Simulation summary

DFT (LDA) run on HfRuAl2 intermetallic [I-4m2] finished: V/N = 15 Å^3/atom
DFT-PBEsol run on In5NP4 [I-4] finished: V/N = 23 Å^3/atom
DFT-PBEsol run on IrRhCu2 intermetallic [P4mm] finished: V/N = 13 Å^3/atom
rVV10 run on tantalum selenide Ta2Se [P4/nmm] finished: V/N = 20 Å^3/atom [experiment: volume = 18.67 Å³/atom (diffraction)]
HISS run on calcium tin selenide Ca3SnSe4 [P4/mmm], P = 1 GPa finished: V/N = 26 Å^3/atom
PET-OMAD-S (machine-learned potential) run on hafnium palladium silicide HfPdSi [C2/m] finished: V/N = 16 Å^3/atom [experiment: HfPdSi (Pnma): volume = 16.05 Å³/atom (diffraction)]
DFT-PBEsol run on ZrMoPt4 intermetallic [Pmmm] finished: V/N = 16 Å^3/atom
DFT-PBEsol run on hafnium ruthenium germanide HfRu2Ge [P4/mmm] finished: V/N = 15 Å^3/atom
PET-OMat-S (machine-learned potential) run on Zn2NiCu intermetallic [P4/mmm] finished: V/N = 12 Å^3/atom
AM05 run on Cu2AgZn intermetallic [P4mm] finished: V/N = 13 Å^3/atom
N12-SX run on RbSiH2 [C2] finished: V/N = 24 Å^3/atom
r2SCAN+D3(BJ) run on InSbS3 [Cmc21] finished: V/N = 24 Å^3/atom